Formation energy, by material and method

jadeite (NaAlSi2O6): measured: -3025.1 kJ/mol, or -3.1353 eV/atom (formation enthalpy, jadeite, 298 K); -3032.8 kJ/mol, or -3.1433 eV/atom (formation enthalpy, jadeite, 298 K); -3030.9 kJ/mol, or -3.1413 eV/atom (formation enthalpy, jadeite, 298 K); -3030 kJ/mol, or -3.14 eV/atom (formation enthalpy, powder, 298.15 K, evaluated HF and molten-salt solution calorimetry) | calculated: SevenNet-0 (machine-learned potential) -2.784 eV/atom; the RPA on formation and cohesion (on r2SCAN's orbitals) -3.07 eV/atom; r2SCAN meta-GGA -3.007 eV/atom; MACE-MPA-0 (machine-learned potential) -2.904 eV/atom; DFT (PBE) -2.732 eV/atom; r2SCAN+rVV10 -3.063 eV/atom; DFT (PBEsol) -2.821 eV/atom
spinel CdAl2O4: measured: -1917 kJ/mol, or -2.838 eV/atom (formation enthalpy, 298 K, Kubaschewski's thermochemical tables) | calculated: HSE06 hybrid DFT -2.542 eV/atom; r2SCAN+rVV10 -2.745 eV/atom; MACE-MPA-0 (machine-learned potential) -2.576 eV/atom; r2SCAN meta-GGA -2.695 eV/atom; DFT-LDA -2.778 eV/atom; mBEEF -2.695 eV/atom; DFT (PBE) -2.438 eV/atom; DFT (PBEsol) -2.507 eV/atom
Sb2O5 (C2/c): measured: -971.9 kJ/mol, or -1.439 eV/atom (formation enthalpy, 298 K, Barin thermochemical tables); -229.6 kcal/mol, or -1.422 eV/atom (formation enthalpy, calorimetry) | calculated: HSEsol -1.344 eV/atom; r2SCAN meta-GGA -1.415 eV/atom; the RPA on formation and cohesion (on PBEsol's orbitals) -1.36 eV/atom; DFT (PBE) -1.184 eV/atom; DFT (PBEsol) -1.299 eV/atom; PBE0 -1.257 eV/atom; rev-vdW-DF2 -1.324 eV/atom; DFT-LDA -1.561 eV/atom
TeBr4 (C2/c): measured: -190.4 kJ/mol, or -0.3947 eV/atom (formation enthalpy, 298.15 K); -208 kJ/mol, or -0.431 eV/atom (formation enthalpy, 298 K); -49.3 kcal/mol, or -0.428 eV/atom (formation enthalpy, 298 K); -45.5 kcal/mol, or -0.395 eV/atom (formation enthalpy, 298 K) | calculated: r2SCAN+rVV10 -0.398 eV/atom
beta-HgS: measured: -53.6 kJ/mol, or -0.278 eV/atom (formation enthalpy, metacinnabar, 298 K); -54 kJ/mol, or -0.28 eV/atom (formation enthalpy, black, cubic, 298 K) | calculated: MS2 -0.172 eV/atom; r2SCAN meta-GGA -0.21 eV/atom; PET-OMat-S (machine-learned potential) -0.124 eV/atom; DFT (PBEsol) -0.176 eV/atom; rSCAN -0.271 eV/atom; HSE06 hybrid DFT -0.247 eV/atom; DFT (PBE) -0.171 eV/atom; DFT-LDA -0.289 eV/atom
1T-PtS2 (P-3m1): measured: -108.8 kJ/mol, or -0.3759 eV/atom (formation enthalpy); -26 kcal/mol, or -0.376 eV/atom (formation enthalpy, 298 K) | calculated: r2SCAN, corrected for spin-orbit coupling -0.454 eV/atom; r2SCANh -0.472 eV/atom; DFT-LDA -0.475 eV/atom; vdW-DF3-opt2 -0.422 eV/atom; DFT (PBEsol) -0.427 eV/atom; r2SCAN+D3(BJ) -0.524 eV/atom; r2SCAN-L -0.424 eV/atom; r2SCAN meta-GGA -0.45 eV/atom
ScNi2 (Fd-3m): measured: -129 kJ/mol, or -0.446 eV per atom (formation enthalpy, give or take 0.024, by direct synthesis calorimetry); -129 kJ/mol, or -0.4457 eV/atom (formation enthalpy, powder, direct synthesis calorimetry) | calculated: DFT (PBEsol) -0.54 eV/atom; RPBE -0.503 eV/atom; PBE0 -0.4 eV/atom; DFT (PBE) -0.526 eV/atom; DFT-LDA -0.575 eV/atom; r2SCAN meta-GGA -0.488 eV/atom; HSE06 hybrid DFT -0.419 eV/atom; vdW-DF-cx -0.548 eV/atom
WCl4 (C2/m): measured: -443 kJ/mol, or -0.918 eV/atom (formation enthalpy, 298 K) | calculated: DFT (PBE) -0.892 eV/atom; RPA, on the r2SCAN+rVV10 structure -0.93 eV/atom; r2SCAN meta-GGA -1.049 eV/atom; DFT-LDA -1.11 eV/atom; PBE0 -0.902 eV/atom; optB88-vdW -1.101 eV/atom; HSE06 hybrid DFT -0.902 eV/atom; vdW-DF-cx -1.014 eV/atom